Calculated properties

According to r2SCAN+D3, Pb₃(B₃O₇)(NO₃) in Pnma, No. 62 has a volume of 13.3 Å³ per atom. Experimentally, it has a volume of 13.46 Å³/atom (293 K, diffraction).
According to BLYP, T′-neodymium cuprate has a volume of 14.5 Å³ per atom. In experiments on Nd2CuO4 (I4/mmm), the volume is 13.45 Å³/atom (20 K, diffraction).
According to r2SCAN, beta-silver iodide has a volume of 35.8 Å³ per atom. Experiment gives it a volume of 34.03 Å³/atom (diffraction).
At the OFR2 level, A15 Nb₃Au shows a volume of 17.5 Å³ per atom. Experiment gives it a volume of 17.56 Å³/atom (diffraction).